Simulation summary

vdW-DF2 gives chalcopyrite AgInSe₂ [I4̄2d, no. 122] a volume of 31.8 Å³ per atom. As measured, it has a volume of 27.00 Å³/atom (diffraction).
BLYP predicts that AlO(OH) [Pmn21] has a volume of 7.5 Å³ per atom. Experiment gives it a volume of 7.05 Å³/atom (diffraction).